According to RPA@r2SCAN, Sc$_{5}$Ga$_{3}$N$_{8}$ in C222 has a ΔE$_{f}$ of -1.32 eV atom⁻¹.
According to DFT-PBEsol, Ge$_{5}$MoRh$_{4}$ in P4/mmm has an elastic stiffness coefficient c$_{33}$ of 329.5 GPa, an elastic stiffness coefficient c$_{44}$ of 23.45 GPa and a Hill-averaged Poisson ratio of 0.429.
According to DFT-HSE06, Hg$_{2}$CdSeTe$_{2}$ in P3m1 has a calculated minimum vertical band gap of 0.199 eV.
At the GW (G0W0 from r2SCAN) level, Zr$_{3}$TiO$_{8}$ in I-42m (under biaxial strain of +1.6% in the (001) plane, other dimensions fixed) shows a calculated minimum vertical band gap of 5.237 eV.
At the TM level, ZnSiSb$_{2}$ in Pna2$_{1}$ shows an average electron effective mass of 0.31 m0.
According to HISS, Ru5Co3 in Im-3m has a calculated VBM–CBM gap of 0.00 eV.
At the DFT-PBEsol level, Fe5Co6Ga in Cmmm (+1.5% shear strain between [001] and [010]) shows a DOS within ~0.4 eV of E$_{F}$ of 0.768 states/eV per atom, a spin polarisation near the Fermi level of -57.48 %, a highest spin magnetic moment among all atomic sites of 2.777 μ_B, a strain energy of 1.184 meV atom⁻¹ and a τ$_{shear}$ of 2.270 GPa.
At the M06-SX level, lead scandium niobate (Pb$_{2}$ScNbO$_{6}$) in C2/m shows a calculated VBM–CBM gap of 3.63 eV. Measurements on Pb2ScNbO6 (alloy, Pm-3m) find a band gap of 3.2 eV (optical absorption edge).